First-principles data

crystal & symmetry & system & functional & remark & result & observed \\
\hline
Na2H3CO4F & P21/m & +2% biaxial strain in the (010) plane & vdW-DF-cx & - & CBM effective mass 0.60 m₀ & - \\
CsBaSb4 & Pm & +1% biaxial strain in the (100) plane & PBE+D3 & - & D(E) averaged from about 0.2 eV below to about 0.2 eV above E_F 0.312 states/eV per atom & - \\
ZrPdGeSi & Pm & - & PBEsol & - & heat of formation -0.54 eV per atom & - \\
LaFe7O12 & Im-3 & - & PBE+U & - & heat of formation -1.88 eV per atom & - \\
ThB6 & Pm-3m & - & WC & - & D(E) averaged from about 0.2 eV below to about 0.2 eV above E_F 0.231 states/eV per atom & - \\
LaGaPb & P63/mmc & - & LAK & - & D(E) averaged from about 0.2 eV below to about 0.2 eV above E_F 0.266 states/eV per atom & - \\
hexagonal Gd2O3 & - & - & r²SCAN & doubtful & CBM effective mass 0.74 m₀ & - \\
TiTaSi4 & Amm2 & +1.5% biaxial strain in the (001) plane, other dimensions held & PBEsol & - & mean NN distance 2.534 Å; shortest bond length from Si to its first coordination sphere 2.430 Å; longest Si–neighbour distance in the first coordination sphere 2.794 Å & - \\
InGaS2 & P-6m2 & - & rev-vdW-DF2 & - & calculated band gap 0.89 eV & - \\
CuAlAsCl & R3m & +1.2% biaxial strain in the (0001) plane & PBEsol+U & - & calculated smallest valence-to-conduction band gap at the same k-point 1.482 eV & - \\
Na2FeGaF7 & Imma & - & PBE+U & - & heat of formation -2.90 eV per atom & - \\
PbCd4SeTe4 & R3m & - & PBEsol & - & heat of formation -0.34 eV per atom & - \\
Al6PAs2Sb3 & P3m1 & - & PET-OMat-S (machine-learned potential) & - & atomic volume 26.3 Å³ per atom & - \\
Cu2InAlO4 & P-3m1 & -0.5% uniaxial strain along [0001] & PBE & - & atomic volume 12.2 Å³ per atom & - \\
PdNi3Si4 & Pm & +3% biaxial strain in the (001) plane & LDA & - & atomic volume 12.6 Å³ per atom & - \\
MoRuSi & F-43m & - & PET-OMat-S (machine-learned potential) & - & Voigt–Reuss–Hill shear modulus 78.16 GPa; Young's modulus (Voigt–Reuss–Hill average) 209.3 GPa; C11 292.1 GPa; C12 178.4 GPa; C44 96.70 GPa; Voigt-Reuss-Hill Poisson ratio ν_VRH 0.339 & - \\
BaSrHfTiO6 & F-43m & - & LDA & - & CBM effective mass 0.56 m₀ & - \\
ordered Sn0.2Si0.8 & Cm & +1.2% biaxial strain in the (001) plane & HSEsol & - & calculated smallest valence-to-conduction band gap at the same k-point 0.763 eV & - \\
LiTaS3 & Amm2 & - & PBEsol & - & density 4.188 g/cc; mean NN distance 2.291 Å; a 4.586 Å; unit cell dimension b 6.677 Å; cell parameter along the c axis 7.358 Å; average Li-site bond length (11 nearest neighbors) 3.363 Å & - \\
Sc2AlN3 & I4/mmm & +3% uniaxial strain along [110], other dimensions held & r2SCAN0 & - & calculated smallest valence-to-conduction band gap at the same k-point 2.576 eV & - \\
ordered Sc0.25Al0.75N & Cm & +1% biaxial strain in the (100) plane & PBE & - & atomic volume 11.7 Å³ per atom & - \\
ordered Sc0.5In0.5N & Pna2_1 & - & PBEsol & - & CBM effective mass 0.49 m₀ & - \\
LaScAl2O6 & P-3m1 & -0.5% biaxial strain in the (10-10) plane & PET-OMat-S (machine-learned potential) & - & atomic volume 12.1 Å³ per atom & - \\
LaYAl2O6 & I-42m & -3% biaxial strain in the (001) plane & SevenNet-0 (machine-learned potential) & - & atomic volume 10.4 Å³ per atom & - \\
hexagonal close-packed Li & - & - & r²SCAN & - & atomic volume 21.1 Å³ per atom & volume = 21.34 Å³/atom (78 K, diffraction) \\
Fe6CuSn4 & R-3m & - & RPBE & - & calculated band gap 0.00 eV & - \\
GaSb & - & +2.4% biaxial strain in the (110) plane, other dimensions held & PBE+D4 & - & strain energy 12.64 meV per atom; half-trace of the in-plane stress tensor (compression negative) 2.635 GPa & - \\
K2CuF4 & Fmmm & - & LAK & not the ground state & net magnetic moment μ 0.00 Bohr magnetons per atom & - \\
Sc2BN3 & C2/m & - & PET-OMat-S (machine-learned potential) & - & heat of formation -1.13 eV per atom & - \\
Sc3GaO6 & R3 & on the lattice of In3GaO6 & PBEsol & - & calculated band gap 3.78 eV & - \\
AgCrTe2 & R3m & - & PBE & - & atomic volume 26.5 Å³ per atom & - \\
rock-salt EuO & - & +0.5% uniaxial strain along [111] & PBE+U & doubtful: the result may owe much to the strain of another method's geometry & D(E) averaged from about 0.2 eV below to about 0.2 eV above E_F 0.130 states/eV per atom; degree of spin polarisation around E_F 99.81 % & - \\